Task: estimate the HSE06+D3 result for orthorhombic SmAlO3.
Answer: lattice parameter a 5.236 Å, cell parameter along the b axis 7.391 Å and c-axis lattice parameter 5.235 Å
Experimentally, it has a = 5.29, b = 7.474, c = 5.291 Å (diffraction, on the paper's own axes).